DFT results

crystal, symmetry, system, method, result, experiment
Al₃N₈Sc₅, R3̄m, at 8 gigapascals, r2SCAN, volume 9.9 Å3/atom, -
LuRhCo, Imma, "+3% biaxial strain in the (001) plane, other dimensions held", PET-OMat-S (machine-learned potential), E(ε) − E(0) 24.58 meV atom⁻¹; mean in-plane stress σ∥ (positive = tensile) 7.725 GPa, -
Y2Sb4Te9, -, "sheet, on the lattice of Bi2Sb4Te9", HSEsol, electron affinity (EA) 4.10 eV, -
AlF3, Pm-3m, -, PBE+D3(BJ), volume 11.8 Å3/atom, AlF3 (R-3c): volume 10.92 Å³/atom (diffraction)